Computed values

beta-MoB2 (R-3m) was studied in r2SCAN meta-GGA, where its volume per atom equals 9.1 Å³ per atom. Measurements on MoB2 (P6/mmm) find a volume of 8.14 Å³/atom (diffraction).